vdW-DF gives BaScAuSe3 [P21/m] a calculated widest gap near the Fermi level of 0.356 eV and a calculated gap between filled and empty levels of 0.356 eV.
HSE06 predicts that Ti substituting for As in BaZrAs2O8 [P-3] (1 in 6) has a calculated widest gap near the Fermi level of 4.545 eV, a calculated gap between filled and empty levels of 1.232 eV, a net spin moment of the cell of 1 μB and a largest spin moment on one atom of 0.662 μB.
HSE06 gives a neutral S vacancy defect (next to 4 Cd) in monoclinic ordered Cd0.875Zn0.125S0.25Se0.75 [Pm, monoclinic] (supercell size: 32 atoms) a calculated widest gap near the Fermi level of 1.822 eV and a calculated gap between filled and empty levels of 1.822 eV.
HISS predicts that Se replacing N (site 2 of 2) in orthorhombic MgSiN2 (dopant: Se, 3.12%) has a calculated widest gap near the Fermi level of 3.095 eV, a calculated gap between filled and empty levels of 2.542 eV, a net spin moment of the cell of 1 μB and a largest spin moment on one atom of 0.093 μB. In the lab, undoped MgSiN2 (wurtzite-type superstructure, orthorhombic, Pna21) shows a band gap of 5.6 eV (powder, X-ray absorption and emission spectroscopy).
DD-RSH-CAM predicts that Te substituting for Br in Tl2O2ClBr [Pmm2] (1 in 4) has a calculated widest gap near the Fermi level of 1.875 eV, a calculated gap between filled and empty levels of 1.875 eV, a net spin moment of the cell of 1 μB and a largest spin moment on one atom of 0.706 μB.
r2SCAN+rVV10 predicts that Cr replacing Ga in chalcopyrite GaCuTe2 (1 out of 10) has a calculated widest gap near the Fermi level of 0.463 eV and a calculated gap between filled and empty levels of 0.000 eV. Experimentally, undoped GaCuTe2 (chalcopyrite, I-42d) has a band gap of 1.24 eV.
GW (G₀W₀@r2SCAN) predicts that monoclinic CsSiTe3 [Cc, monoclinic] has a calculated widest gap near the Fermi level of 2.518 eV and a calculated gap between filled and empty levels of 2.518 eV.
HSE06 gives B20 RuGe a calculated widest gap near the Fermi level of 0.627 eV and a calculated gap between filled and empty levels of 0.627 eV. Experimentally, it has a band gap of 0.15 eV (B20 cubic, ceramic, electrical resistivity).
LDA gives chalcopyrite AlAgS2 a calculated widest gap near the Fermi level of 2.010 eV and a calculated gap between filled and empty levels of 2.010 eV. As measured, it has a band gap of 3.13 eV (single crystal, room-temperature gap).
PBEsol gives In replacing Zn (site 1 of 2) in rhombohedral Zn3Mg4O7 [R-3m, rhombohedral] (dopant: In, 11.1%) a calculated widest gap near the Fermi level of 1.702 eV and a calculated gap between filled and empty levels of 0.000 eV.
HSE06 predicts that Tl2ZnI4 [P21] has a calculated widest gap near the Fermi level of 3.707 eV and a calculated gap between filled and empty levels of 3.707 eV.
DSH gives K replacing Rb in monoclinic CuRbO2 [C2/c, monoclinic] (1 out of 8) a calculated widest gap near the Fermi level of 5.460 eV and a calculated gap between filled and empty levels of 5.460 eV.
HSE06 gives Si replacing Al (site 1 of 5) in triclinic ordered Ga0.375Al0.625As0.5Sb0.5 [P1, triclinic] (1 out of 10) a calculated widest gap near the Fermi level of 0.574 eV and a calculated gap between filled and empty levels of 0.000 eV.
HSE06 predicts that Ga replacing C in monoclinic ZnCN2 [C2, monoclinic] (1 out of 8) has a calculated widest gap near the Fermi level of 1.940 eV, a calculated gap between filled and empty levels of 1.875 eV, a net spin moment of the cell of 1 μB and a largest spin moment on one atom of 0.648 μB. When undoped ZnCN2 (I-42d) is measured, the band gap is 4.32 eV (indirect gap).
HSE06 predicts that tetragonal SnZnCuAgTe4 [I-4, tetragonal] (remark: doubtful) has a calculated widest gap near the Fermi level of 0.520 eV.
HSE06 gives wolframite-type MoMgO4 a calculated widest gap near the Fermi level of 4.096 eV and a calculated gap between filled and empty levels of 4.096 eV. In experiments on MoMgO4 (C2/m), the band gap is 4.97 eV (single crystal, optical absorption edge).
DD-RSH-CAM gives a neutral Sn vacancy defect (site 1 of 2) in trigonal Sn3Zr2S10 [P-3m1, trigonal] (supercell size: 45 atoms) a calculated widest gap near the Fermi level of 0.861 eV and a calculated gap between filled and empty levels of 0.861 eV.
r2SCAN+D4 gives orthorhombic Rb2AsP2 [Fmmm, orthorhombic] a calculated widest gap near the Fermi level of 0.874 eV and a calculated gap between filled and empty levels of 0.874 eV.
DD-r2SCANH predicts that a neutral O vacancy (next to 3 Sc and 1 Zn) in MgSc4ZnO8 [R3m] (28-atom cell) has a calculated widest gap near the Fermi level of 3.707 eV and a calculated gap between filled and empty levels of 3.707 eV.
LDA gives Se replacing P (site 4 of 6) in triclinic AlIn6P6As [P1, triclinic] (1 out of 12) a calculated widest gap near the Fermi level of 0.317 eV and a calculated gap between filled and empty levels of 0.000 eV.
HSE06 predicts that In replacing Hg in orthorhombic Hg2AgBS4 [Pmn2_1, orthorhombic] (1 out of 8) has a calculated widest gap near the Fermi level of 1.504 eV and a calculated gap between filled and empty levels of 0.000 eV.
TM predicts that tetragonal AlGa4CuTe8 [P-42m, tetragonal] has a calculated widest gap near the Fermi level of 0.491 eV and a calculated gap between filled and empty levels of 0.491 eV.
HSE06 gives monoclinic PdSr2TeO6 [C2/m, monoclinic] a calculated widest gap near the Fermi level of 3.222 eV and a calculated gap between filled and empty levels of 3.222 eV.
MS0 predicts that Bi replacing Se (site 3 of 3) in trigonal MoSSe [P3m1, trigonal] (1 out of 12) (remark: doubtful: the moment doesn't fit the electron count, so bands are partly filled on this k-mesh) has a calculated widest gap near the Fermi level of 0.382 eV and a calculated gap between filled and empty levels of 0.000 eV. In the lab, MoSSe (Janus 1H monolayer, P3m1) shows an optical gap of 1.75 eV (monolayer, 77 K, photoluminescence).
rMS-RPBEl predicts that trigonal ordered In0.25Ga0.75Te0.25S0.75 [P3m1, trigonal] has a calculated widest gap near the Fermi level of 0.575 eV and a calculated gap between filled and empty levels of 0.575 eV.
SOGGA11-X predicts that M-TaYO4 has a calculated widest gap near the Fermi level of 7.917 eV and a calculated gap between filled and empty levels of 7.917 eV. Measurements on TaYO4 (C2/c) find an optical gap of 5.0 eV (single crystal, absorption edge from Tauc plots of polarized transmittance).
r²SCAN predicts that monoclinic ordered In0.5Ga0.5P0.25As0.75 [C2, monoclinic] has a calculated widest gap near the Fermi level of 0.706 eV and a calculated gap between filled and empty levels of 0.706 eV.
LDA predicts that InGaAl3P5 [Cm] has a calculated widest gap near the Fermi level of 1.093 eV and a calculated gap between filled and empty levels of 1.093 eV.
rSCAN gives 4H-GeC [P63mc] a calculated widest gap near the Fermi level of 2.483 eV and a calculated gap between filled and empty levels of 2.483 eV.
HSE06 gives Mo substituting for Si in Ba3SiO5 [I4/mcm] (1 in 4) a calculated widest gap near the Fermi level of 1.737 eV, a calculated gap between filled and empty levels of 1.707 eV and a net spin moment of the cell of 2 μB.
rev-vdW-DF2 predicts that Ga replacing Ge (5-fold site) in orthorhombic CaGe2O5 (1 out of 8) has a calculated widest gap near the Fermi level of 2.995 eV and a calculated gap between filled and empty levels of 0.041 eV.
r2SCAN+SOC gives Hg replacing Cd (site 3 of 4) in monoclinic Cd2MgSTe2 [Cm, monoclinic] (1 out of 12) a calculated widest gap near the Fermi level of 1.017 eV and a calculated gap between filled and empty levels of 1.017 eV.